Calculated properties

r²SCAN+rVV10 predicts that Rb₂AgRhI₆ (space group #225) has a net magnetic moment of 0.00 μB/atom.

r²SCAN predicts that NaW₂N₃ (space group #160) has a formation energy of -0.65 eV/atom.

r²SCAN predicts that Na₄HgCd₂Zn (space group #115) has a formation energy of -0.09 eV/atom.

PBEsol+DMFT at 600 K gives Cr₃O₄(OH)F (space group #8) (double counting: following, kelvin: 600) a magnetic ions' share of the states at the poorer edge of the gap by DMFT, taken as 0 if there is no gap or a wide band sets it of 0.0 % and a mean lasting moment of the Cr atoms by DMFT of 2.6 μB.

r²SCAN+rVV10 gives NiThTe (space group #62) a calculated band gap of 0.00 eV.

Experimentally, BiO2 (P21/m) has a volume of 23.80 Å³/atom (298 K, diffraction). HSE gives BiO2 (space group P42/mnm) a volume of 15.2 Å³/atom.

In the lab, AgI (phase not stated) shows a cohesive energy of 108 kcal/mol. In the lab, AgI (α, hexagonal, P63mc) shows a density of 5.683 g/cm³ (293 K). r²SCAN+rVV10 gives AgI-IV a density of 6.27 g/cm³, an energy above competing phases of -94 meV/atom and a cohesive energy of 2.58 eV/atom.

Measurements on SrC2 (tetragonal, I4/mmm) find a density of 3.2 g/cm³. GGA-PBE predicts that SrC2 (space group Pa-3) has a density of 3.13 g/cm³ and a cohesive energy of 5.73 eV/atom.

r²SCAN gives Ni₆Ge₂P (space group #189) a volume of 11.5 Å³/atom.

GGA-PBE gives Ca₇As₃ (space group #186) a formation energy of -0.85 eV/atom.

r²SCAN predicts that B₄H₄S₆ (space group #1) has a calculated least direct gap of 3.27 eV.

r²SCAN+rVV10 predicts that PaO₂I (space group #164) has a volume of 20.1 Å³/atom.

GGA-PBE predicts that LuIrC (space group #198) has a volume of 14.8 Å³/atom.

HSE gives Rb₂TiBr₄F₂ (space group #139) a calculated least direct gap of 2.75 eV.

GGA-PBEsol predicts that NiFe₂Se₃ (space group #59) has a formation energy of -0.31 eV/atom.

r²SCAN predicts that CsCl-type ScMg has a bulk modulus of 52 GPa.